DFT results

rock-salt PbTe / rev-vdW-DF2 / mean atomic volume 35 Å^3/atom; vs measured: volume = 33.73 Å³/atom (diffraction)